PET-MAD-S 1.6 (machine-learned potential) predicts that Li3TlSe3 [#221] has an average volume per atom of 25 Å³/atom. DFT (PBE) gives Al2AsP [#115] an average volume per atom of 22 Å³/atom. DFT-LDA predicts that In2PBr [Pmn21] has an average volume per atom of 28 Å³/atom. PET-MAD-S 1.6 (machine-learned potential) gives Hf4ZrCN4 [Imm2] an average volume per atom of 12 Å³/atom. DFT (PBE) gives TaNb2CN2 [#71] an average volume per atom of 11 Å³/atom. DFT (PBEsol) predicts that Hf2TaGe4Si2 [#21] has an average volume per atom of 16 Å³/atom. DFT (PBEsol) predicts that YAgTe2 [#113] has an average volume per atom of 28 Å³/atom. PW91 predicts that Ag2ReTcO8 [#82] has an average volume per atom of 14 Å³/atom. WC gives diamond-cubic Ge [Fd-3m] an average volume per atom of 24 Å³/atom. When it is measured, the volume is 22.64 Å³/atom (298 K, diffraction). DFT (r2SCAN) gives cubic perovskite YAlO3 [Pm-3m] an average volume per atom of 10 Å³/atom. Experimentally, YAlO3 (P63/mmc) has a volume of 12.34 Å³/atom (diffraction). Stillinger-Weber (force field) gives CdHgSSe [P3m1] an average volume per atom of 26 Å³/atom. PET-MAD-S 1.6 (machine-learned potential) gives In3GaAl2P2As4 [#1] an average volume per atom of 25 Å³/atom. DFT (PBE) predicts that TiMoN2 [P-6m2] has an average volume per atom of 10 Å³/atom. DFT-LDA gives Al4TeSSe2 [P3m1] an average volume per atom of 25 Å³/atom. DFT (PBEsol) predicts that tantalum pentoxide [#8] has an average volume per atom of 13 Å³/atom. Experiment gives Ta2O5 (Pmmm) a volume of 12.73 Å³/atom (diffraction). DFT (PBE) gives CdPdO2 [#53] an average volume per atom of 15 Å³/atom. DFT (PBEsol) predicts that Sc2In2AlN5 [#12] has an average volume per atom of 11 Å³/atom. PET-OMat-S (machine-learned potential) predicts that CaMn2P2 [#164] has an average volume per atom of 17 Å³/atom. DFT (PBEsol) gives alpha-Sr2CrO4 [#139] an average volume per atom of 13 Å³/atom. Experiment gives Sr2CrO4 (Pna21) a volume of 14.80 Å³/atom (diffraction). DFT (r2SCAN) predicts that In2AlP2Sb [#164] has an average volume per atom of 21 Å³/atom. DFT (PBE) predicts that orthorhombic nickel monosilicide [#62] has an average volume per atom of 12 Å³/atom. In experiments on it, the volume is 12.15 Å³/atom (diffraction). optB86b-vdW predicts that 4H-tin disulfide has an average volume per atom of 23 Å³/atom. r²SCAN+D3(BJ) gives Ag [Im-3m] an average volume per atom of 17 Å³/atom. Measurements on Ag (Fm-3m) find a volume of 17.05 Å³/atom (293 K, diffraction). SevenNet-l3i5 (machine-learned potential) gives GaInSb2 [#156] an average volume per atom of 33 Å³/atom. PET-MAD-S 1.6 (machine-learned potential) predicts that TiPtSi2 [#31] has an average volume per atom of 15 Å³/atom. DFT (PBE) gives YLuAsBi [#160] an average volume per atom of 27 Å³/atom. DFT (PBEsol) gives zirconium nitride [#194] an average volume per atom of 12 Å³/atom. Experimentally, ZrN (Fm-3m) has a volume of 11.99 Å³/atom (diffraction). DFT-LDA gives HgZnSe2 [#160] an average volume per atom of 25 Å³/atom. PET-OMAD-S (machine-learned potential) gives Zr2CN [#166] an average volume per atom of 12 Å³/atom. Stillinger-Weber (force field) gives Hg2ZnTe3 [#44] an average volume per atom of 32 Å³/atom. PET-OMAD-S (machine-learned potential) gives PtCoO2 delafossite an average volume per atom of 10 Å³/atom. PET-OMat-S (machine-learned potential) predicts that body-centered cubic niobium has an average volume per atom of 18 Å³/atom. As measured, Nb (Im-3m) has a volume of 18.07 Å³/atom (diffraction).